crystal & symmetry & case & functional & remark & mean atomic volume [Å3/atom] & measured \\
\hline
LaLuO$_{3}$ & P3m1 & external pressure of 16 GPa & PBE+D3(BJ) & - & 12.9 & - \\
Sr$_{2}$Pt$_{2}$Cd & Immm & - & PET-OMAD-S (machine-learned potential) & - & 24.1 & volume 24.86 Å³/atom (293 K, diffraction) \\
HfGeSi$_{2}$O$_{8}$ & Pmmm & - & r2SCAN meta-GGA & - & 9.5 & - \\
Ca$_{2}$BiTaO$_{6}$ & I4/m & - & DFT (PBEsol) & - & 14.1 & - \\
zinc blende InP & - & - & DFT (PBE) & - & 26.4 & volume 25.27 Å³/atom (diffraction) \\
W$_{3}$Nb$_{4}$ & R3m & - & PET-OMat-S (machine-learned potential) & - & 17.9 & - \\
orthorhombic PtSi & Pnma & - & PET-OMAD-S (machine-learned potential) & - & 14.9 & volume 14.79 Å³/atom (diffraction) \\
KBiO2 & R-3m & at 7.5 GPa & PBE+D3 & - & 16.3 & KBiO2 (C2/c) at ambient pressure: volume 18.92 Å³/atom (diffraction) \\
rock salt BaSe & - & - & DFT-LDA & - & 34.3 & volume 35.94 Å³/atom (diffraction) \\
AlB$_{3}$N$_{4}$ & Imm2 & external pressure of 1 GPa & GFN1-xTB (tight binding) & doubtful: it relaxed to a cell whose proportions differ from the given one's by over 8% & 10.6 & - \\
HfMoCAs & P3m1 & - & DFT-LDA & - & 13.9 & - \\
antifluorite K2O & Fm-3m & +1.6% uniaxial strain along [111] & PET-OMAD-S (machine-learned potential) & - & 21.3 & unstrained K2O (Fm-3m): volume 22.22 Å³/atom (diffraction) \\
ordered In$_{0.4}$Ga$_{0.2}$Al$_{0.4}$Sb & Cm & - & DFT (PBEsol) & - & 31.2 & - \\
Zn2SO4 & P2/c & -0.75% biaxial strain in the (001) plane & DFT-LDA & - & 13.2 & - \\
MgFeZn$_{8}$O$_{10}$ & P1 & - & PBE+U & - & 12.5 & - \\
B6NP3Sb2 & P3m1 & - & r2SCAN meta-GGA & - & 12.9 & - \\